Computed values

Formula, Space group, System, measured, Theory, Result
MgZn2O3, "Immm, No. 71", -, -, PBEsol, theoretical density 5.842 g/cm^3; average nearest-neighbor distance 2.116 Å; cell length a 3.012 Å; cell parameter along the b axis 4.253 Å; cell length c 9.010 Å; average distance from the Mg site to its 6 nearest neighbors 2.112 Å
Cu2NiAl, "F-43m, No. 216", -, -, PBE, theoretical density 7.294 g/cm^3; average nearest-neighbor distance 2.506 Å; cell length a 5.786 Å; average distance from the Al site to its 8 nearest neighbors 2.506 Å
sulvanite-type Cu3TaS4, -, -, "a = 5.519 Å (powder, X-ray diffraction)", PBE, theoretical density 4.840 g/cm^3; average nearest-neighbor distance 2.341 Å; cell length a 5.556 Å; average distance from the S site to its 4 nearest neighbors 2.363 Å
LiTaO3, "P4/mbm, No. 127", -, "LiTaO3 (R3c): density = 7.458 g/cm³ (single crystal, near-stoichiometric composition)", PBEsol, theoretical density 6.934 g/cm^3; average nearest-neighbor distance 2.050 Å; cell length a 5.370 Å; cell length c 3.918 Å; shortest distance between tantalum and a neighbouring atom 1.959 Å
Tl2Li2SnS4, "Ibam, No. 72", -, -, PBEsol, theoretical density 5.318 g/cm^3; average nearest-neighbor distance 2.590 Å; cell length a 5.717 Å; cell parameter along the b axis 10.99 Å; cell length c 13.31 Å; average distance from the Li site to its 6 nearest neighbors 2.626 Å
Mn4Bi3As, "P-6m2, No. 187", -, -, PBE, theoretical density 8.910 g/cm^3; average nearest-neighbor distance 2.745 Å; cell length a 4.136 Å; cell length c 11.59 Å; average distance from the Bi site to its 6 nearest neighbors 2.821 Å
Hf2ZrGeO8, "Amm2, No. 38", -, -, PBEsol, theoretical density 8.355 g/cm^3; average nearest-neighbor distance 1.957 Å; cell length a 3.567 Å; cell parameter along the b axis 6.868 Å; cell length c 10.53 Å; average distance from the Ge site to its 4 nearest neighbors 1.901 Å
Y2Sc2GaN5, "R3m, No. 160", -, -, PBEsol, theoretical density 5.615 g/cm^3; average nearest-neighbor distance 2.267 Å; cell length a 3.262 Å; cell length c 39.22 Å; average distance from the Ga site to its 6 nearest neighbors 2.212 Å
Ba3Zr2SnO9, "P4/mmm, No. 123", -, -, PBE, theoretical density 6.312 g/cm^3; average nearest-neighbor distance 2.276 Å; cell length a 4.229 Å; cell length c 12.61 Å; average distance from the Zr site to its 5 nearest neighbors 2.114 Å
HfSe2, I-42d, -, HfSe2 (P-3m1): density = 7.46 g/cm³, PBE, theoretical density 5.231 g/cm^3; average nearest-neighbor distance 2.531 Å; cell length a 6.261 Å; cell length c 10.90 Å; average distance from the Hf site to its 4 nearest neighbors 2.531 Å
ScGaTa2O8, "Imm2, No. 44", -, -, PBE, theoretical density 7.139 g/cm^3; average nearest-neighbor distance 1.987 Å; cell length a 6.686 Å; cell parameter along the b axis 6.753 Å; cell length c 6.229 Å; average distance from the Ga site to its 6 nearest neighbors 2.039 Å
TiSeTe, P-6m2, -, "TiSeTe (CdI2 type, P-3m1): density = 5.79 g/cm³ (X-ray diffraction)", PBE+D3(BJ), theoretical density 6.049 g/cm^3; average nearest-neighbor distance 2.668 Å; cell length a 3.533 Å; cell length c 12.92 Å; average distance from the Ti site to its 6 nearest neighbors 2.668 Å
K2ZnZrSe4, F-43m, -, -, PBE, theoretical density 2.557 g/cm^3; average nearest-neighbor distance 2.976 Å; cell length a 11.27 Å; average distance from the Se site to its 2 nearest neighbors 2.439 Å
Al8As5Sb3, "Cm, No. 8", -, -, PBE, theoretical density 3.828 g/cm^3; average nearest-neighbor distance 2.522 Å; cell length a 13.88 Å; cell parameter along the b axis 4.187 Å; cell length c 14.49 Å; interaxial angle β in the conventional cell 100.1 degrees
AgPS2, R-3, -, -, PBEsol, theoretical density 4.240 g/cm^3; average nearest-neighbor distance 2.236 Å; cell length a 13.37 Å; cell length c 9.239 Å; average distance from the P site to its 3 nearest neighbors 2.157 Å
Al4P3As, "Amm2, No. 38", -, -, PBE, theoretical density 2.662 g/cm^3; average nearest-neighbor distance 2.396 Å; cell length a 3.934 Å; cell parameter along the b axis 7.866 Å; cell length c 11.12 Å; average distance from the Al site to its 4 nearest neighbors 2.408 Å
Ta2NbSi6, "C222, No. 21", -, -, r2SCAN, theoretical density 7.950 g/cm^3; average nearest-neighbor distance 2.568 Å; cell length a 4.786 Å; cell parameter along the b axis 8.290 Å; cell length c 6.563 Å; average distance from the Nb site to its 10 nearest neighbors 2.699 Å
MgHf2Nb, Pmm2, -, -, PBEsol, theoretical density 9.787 g/cm^3; average nearest-neighbor distance 2.948 Å; cell length a 2.957 Å; cell parameter along the b axis 14.69 Å; cell length c 5.555 Å; average distance from the Nb site to its 12 nearest neighbors 3.050 Å
AgIn3O2, "R-3m, No. 166", -, -, PBEsol, theoretical density 6.358 g/cm^3; average nearest-neighbor distance 2.133 Å; cell length a 7.471 Å; cell length c 7.852 Å; average distance from the In site to its 2 nearest neighbors 2.235 Å
Ga4N, P-43m, -, -, LDA, theoretical density 6.296 g/cm^3; average nearest-neighbor distance 1.992 Å; cell length a 4.259 Å; average distance from the Ga site to the atoms in its nearest-neighbour shell 1.992 Å
MgCdZn2S4, Amm2, -, -, PBEsol, theoretical density 3.650 g/cm^3; average nearest-neighbor distance 2.361 Å; cell length a 3.936 Å; cell parameter along the b axis 9.358 Å; cell length c 9.776 Å; average distance from the S site to its 4 nearest neighbors 2.410 Å
3C-SiC, "F-43m, No. 216", +2.4% strain applied along the [001] axis, "unstrained SiC (β, F-43m): density = 3.22 g/cm³ (X-ray density)", LDA, theoretical density 3.247 g/cm^3; average nearest-neighbor distance 1.882 Å; shortest Si–X distance (X in the first shell) 1.882 Å; maximum distance from Si to its first-shell neighbors 1.882 Å; mean strain normal to the load axis -0.588 %
MgZnSe2, "Pmc21, No. 26", -, -, PBE, theoretical density 4.065 g/cm^3; average nearest-neighbor distance 2.512 Å; cell length a 4.144 Å; cell parameter along the b axis 7.206 Å; cell length c 6.775 Å; average distance from the Se site to its 4 nearest neighbors 2.543 Å
Pt2Ga3Sn, "R3m, No. 160", -, -, PBE, theoretical density 10.15 g/cm^3; average nearest-neighbor distance 2.613 Å; cell length a 4.339 Å; cell length c 21.61 Å; average distance from the Ga site to its 4 nearest neighbors 2.661 Å